The (11-20) surface plane of Pd1 Se1 Te1 (P3m1) (3.9 Å slab) was studied in PET-OMAD-S (machine-learned potential), where its surface energy equals 0.6 J/m². Al1 As6 Ga3 In2 (Cm) was studied in optB88-vdW, where its formation energy equals -0.3 eV per atom. NaScSTe (R3m) was studied in PET-OMAD-S (machine-learned potential), where its bulk modulus equals 43 GPa. Within MACE-MPA-0 (machine-learned potential), Pb5ZnTe6 (C2/m) is found to have a volume of 33 Å³ per atom. C5 Mo1 Ta3 W1 (Imm2) was studied in GGA-PBE, where its density of states within about 0.4 eV of the Fermi level equals 0.428 states/eV per atom, its shear modulus (Hill average) equals 196.5 GPa, its Young's modulus (Hill average) equals 492.5 GPa and its highest zone-centre vibration of the computed cell equals 672.1 cm⁻¹. Within GGA-PBEsol, rh-In2O3 is found to have a lattice constant a of 5.507 Å and a lattice constant c of 14.52 Å. Measurements on it find a = 5.483, c = 14.493 Å (powder XRD). Within BLYP, Zn2La (Fd-3m) is found to have a density of states within about 0.4 eV of the Fermi level of 0.738 states/eV per atom. The (100) surface plane of Ga1 O4 P1 (I-4) (4.9 Å slab) was studied in GGA-PBE, where its electron affinity equals 5.0 eV. TiO2 (anatase) was studied in rigid-ion Morse (force field), where its bulk modulus equals 189 GPa. In experiments on it, the bulk modulus is 183 GPa (anatase). Within DFT-LDA, the (10-10) surface plane of anti-NiAs-type NbN (10.2 Å slab) is found to have a mean distance to the nearest neighbour of 2.139 Å, a distance between the film's outermost nuclei of 8.971 Å and a shortest distance between two atoms of 2.105 Å. Al2 As5 B1 In2 (P1) was studied in GGA-PBEsol, where its lattice constant a equals 3.966 Å, its lattice constant b equals 5.695 Å and its lattice constant c equals 10.61 Å. N2 S1 Ti2 (Cmc21) was studied in r²SCAN, where its mean electron effective mass equals 0.96 electron masses. The (11-20) surface plane of ordered Cd0.5Zn0.5Te (R3m) (6.8 Å slab) was studied in GGA-PBE, where its ionization potential equals 5.3 eV. Within GGA-PBEsol, the (010) surface of CoPtSi2 (Pmc21) (11.8 Å film) is found to have a density of states within about 0.2 eV of the Fermi level of 0.312 states/eV per atom. Within r²SCAN, a Sb atom occupying a Co lattice site (SbCo) in Cl4 Co1 Li2 (Cmmm) (substitution level 1/4) is found to have a net spin moment of the cell of 8 μB and a largest spin moment on one atom of 2.409 μB. TaNbAs2 (Imm2) was studied in DFT-LDA, where its computed band gap equals 0.0 eV.